CdIrSn₂ (space group Cmcm) by r²SCAN -> 589 nm reflectivity 52.94 %, refractive index n (λ = 589 nm) 3.711, optical extinction coefficient at a wavelength of 589 nm 3.058, refractive index n (λ = 193 nm) 1.060, optical extinction coefficient at a wavelength of 193 nm 2.476
Ti4SnSiC2 (space group P-6m2), -1% uniaxial strain along [11-20] by LDA -> density of states within about 0.2 eV of the Fermi energy 0.413 states/eV per atom
VMoCo₈ (space group P4/m) by SevenNet-0 (machine-learned potential) -> elastic stiffness coefficient c44 95.67 GPa, Voigt-Reuss-Hill Poisson ratio ν_VRH 0.374, vL (polycrystal) 5.835 km/s, polycrystalline transverse sound velocity 2.615 km/s, θD from elastic constants 392.7 K
RbKCuP (space group P2₁/m) by mBJ -> calculated band gap Eg 1.80 eV
Ta₅Mo₃ (space group P4/mmm) by RPA@r2SCAN -> E_f -0.14 eV per atom
RbMgBiCl6 (space group P312), at 4.5 GPa by HSE06+BSE -> 50th-percentile optical transition energy 7.830 eV
TaW₃S₅Te₃ (space group P3m1), -0.75% equibiaxial strain in (0001) by r²SCAN -> density of states within about 0.4 eV of the Fermi energy 0.211 states/eV per atom
C₁₄H₄S₁₂ (space group P2₁), under uniaxial strain of -1.6% in the [100] direction by PET-MAD-S 1.6+D3(BJ) (machine-learned potential) -> mean atomic volume 15.5 Å³/atom; vs measured: unstrained C14H4S12 (P21): volume 16.21 Å³/atom (210 K, diffraction)
Co₃Ni₅ (space group P4/mmm) by GGA-PBEsol -> elastic stiffness coefficient c11 448.4 GPa, elastic stiffness coefficient c12 85.17 GPa, elastic stiffness coefficient c13 178.1 GPa, elastic stiffness coefficient c33 342.7 GPa, elastic stiffness coefficient c44 162.4 GPa, Voigt-Reuss-Hill Poisson ratio ν_VRH 0.280
TaO2 (space group I41/a) by r²SCAN -> mean atomic volume 11.7 Å³/atom; vs measured: volume 11.31 Å³/atom (diffraction)
HfZrNbN3 (space group P3m1) by r²SCAN -> mean atomic volume 11.5 Å³/atom
CdCoAl₄O₈ (space group F4̄3m) by GGA-PBEsol -> largest on-site spin moment 2.445 μB, Voigt-Reuss-Hill Poisson ratio ν_VRH 0.327, vL (polycrystal) 7.826 km/s, polycrystalline transverse sound velocity 3.965 km/s, θD from elastic constants 614.2 K
Co₄Al₂Si₃Ge (space group Cm) by optPBE-vdW -> density of states within about 0.2 eV of the Fermi energy 0.326 states/eV per atom
Ag₃Ge (space group Pmmn) by r²SCAN -> density of states within about 0.4 eV of the Fermi energy 0.261 states/eV per atom
MnFe2CoNi (space group Fmm2), +1% uniaxial strain along [010] by vdW-DF2 -> density of states within about 0.2 eV of the Fermi energy 1.249 states/eV per atom, near-EF spin polarization -2.45 %, largest on-site spin moment 2.099 μB
La₂V₂C₃ (space group C2/m) by LDA -> density of states within about 0.2 eV of the Fermi energy 0.669 states/eV per atom
Ga4TiO8 (space group C2/m) by r²SCAN -> min. O–1NN distance 1.830 Å, distance from O to its farthest first-shell neighbor 2.066 Å
TiSTe (space group P3m1) by HSE03 -> calculated band gap Eg 0.00 eV
CdBe₃S₃Te (space group R3m) by HSEsol -> calculated band gap Eg 2.10 eV
YIn₂BiTe₄ (space group P2/m) by rSCAN (remark: doubtful: it includes the strain energy of another functional's geometry) -> E_f -0.70 eV per atom
epsilon-tellurium(IV) iodide by HSE06+D3 (remark: doubtful: the step to a band edge, which was taken from another method's bands, may not hold here) -> calculated band gap Eg 2.51 eV
CaC2-III (space group C2/m) by GGA-PBEsol -> mean atomic volume 15.7 Å³/atom; vs measured: CaC2 (P-1): volume 16.32 Å³/atom (diffraction)
NiPtAgCuTi₄ (space group Pmm2) by SOGGA -> density of states within about 0.2 eV of the Fermi energy 1.127 states/eV per atom, near-EF spin polarization 0.82 %, largest on-site spin moment 0.159 μB
C₆H₁₄N₂O₁₀ (space group P1̄) by r2SCAN+D3(BJ) -> Hill-averaged shear modulus GH 8.54 GPa, Young's modulus E in the Hill approximation 22.39 GPa, Voigt-Reuss-Hill Poisson ratio ν_VRH 0.311